| compound | symmetry | system | measured | functional | remark | result |
|---|---|---|---|---|---|---|
| Pb3SSeTe | I4mm | - | - | PBEsol | - | V/N 29.3 Å^3/atom |
| Sr$_2$ZrGeO$_6$ | #225 | - | - | LDA | - | m$_e$* 0.43 m0 |
| SnGe$_5$Se$_6$ | #6 | (001) in-plane biaxial strain of +1% | - | HSE06 | - | calculated minimum vertical band gap 0.275 eV |
| NaLaTi$_2$O$_6$ | #38 | (010) in-plane biaxial strain of -2.4% | - | PBEsol | doubtful | m$_e$* 0.59 m0 |
| Ta$_2$O$_5$ | #65 | - | - | PBE | - | hole effective mass (harmonic mean over directions) 2.232 m0 |
| Lu$_3$Co$_6$Si$_2$ | #229 | - | - | PBE | - | maximum local spin moment 0.750 μ_B |
| Au$_2$S | #224 | at a pressure of 6 GPa | - | LDA | - | calculated VBM–CBM gap 1.71 eV |
| WS$_3$ | #130 | - | - | PW91 | doubtful: it includes the strain energy of another functional's geometry | E$_{form}$ -0.32 eV atom⁻¹ |
| LaPd$_2$Ga$_3$ | #191 | (10$\bar{1}$0) in-plane biaxial strain of -1.2% | - | PBEsol | - | calculated VBM–CBM gap 0.00 eV |
| K$_2$Te$_3$ | #62 | (001) in-plane biaxial strain of +1.5% | unstrained K2Te3 (Pnma): volume = 37.70 Å³/atom (diffraction) | PET-OMat-S (machine-learned potential) | - | V/N 39.9 Å^3/atom |
| ScInSb$_2$S$_6$ | - | 2D sheet | - | HSEsol | doubtful | E$_{vac}$ − E$_{CBM}$ 4.57 eV |
| NbSe2F | Amm2 | - | - | vdW-DF-cx | - | E$_{form}$ -1.12 eV atom⁻¹ |